Calculated properties

r2SCAN-L run on alpha-As2BaZn2 finished: energy of formation = -0.79 eV per atom
B3LYP run on beta-disilver telluride finished: computed least direct gap = 0.43 eV
vdW-DF3-opt2 run on manganous bromide [No. 164] (remark: in its own antiferromagnetic order) finished: net moment = 0.00 μB per atom
r2SCAN0 run on zircon-type holmium(III) phosphate (remark: without LO-TO splitting) finished: top optical phonon = 1103 cm⁻¹ [experiment: highest zone-centre phonon = 1057 cm⁻¹ (Raman)]
PBE+U run on FeGeH6O6 [No. 1] finished: energy of formation = -1.42 eV per atom
G0W0 from r2SCAN, plus r2SCAN's shift by spin-orbit coupling run on barium tin sulfide (BaSnS2) [No. 14], on the r2SCAN+rVV10 structure finished: computed band gap = 2.78 eV [experiment: band gap = 2.4 eV (monoclinic)]
r2SCANh run on α-cobaltous iodide [No. 164] (remark: in its own antiferromagnetic order) finished: net moment = 0.00 μB per atom
LDA run on yttrium barium cuprate [No. 47] (remark: without LO-TO splitting) finished: top optical phonon = 598 cm⁻¹
PBEsol run on iridarsenite (IrAs2) [P21/c] finished: lattice constant a = 6.062 Å, lattice constant b = 6.078 Å, lattice constant c = 6.171 Å, cell angle β = 113.15 degrees [experiment: a = 6.055, b = 6.072, c = 6.159 Å (powder, on the paper's own axes)]
PBE+D3 run on 211 MAX phase AlCTa2 finished: volume = 14.1 Å³ per atom
PBE+D3 run on BeSO4 [I-4] finished: lattice constant a = 4.482 Å, lattice constant c = 6.957 Å [experiment: a = 4.49, c = 6.9 Å (diffraction)]
r2SCAN, with PBEsol+U's ε∞ run on Ba3NiSb2O9 [P63mc] finished: static permittivity = 18.7 [experiment: Ba3NiSb2O9 (P63/mmc): static permittivity = 14 (ceramic, at 7.8 GHz)]
r2SCANh run on iron(III) selenite [No. 176] finished: energy of formation = -1.16 eV per atom [experiment: Fe2(SeO3)3 (phase not stated): formation enthalpy = -1706.2 kJ/mol (298 K)]
r²SCAN run on BaNaO9P3 [No. 19] finished: lattice constant a = 5.792 Å, lattice constant b = 11.108 Å, lattice constant c = 12.354 Å [experiment: a = 5.785, b = 11.055, c = 12.278 Å (diffraction, on the paper's own axes)]
vdW-DF2 run on rhombohedral Sb [R-3m] finished: volume = 38.3 Å³ per atom [experiment: volume = 30.21 Å³/atom (299 K, diffraction)]
PBEsol run on rocksalt gadolinium(III) nitride finished: volume = 14.9 Å³ per atom [experiment: volume = 15.62 Å³/atom (diffraction)]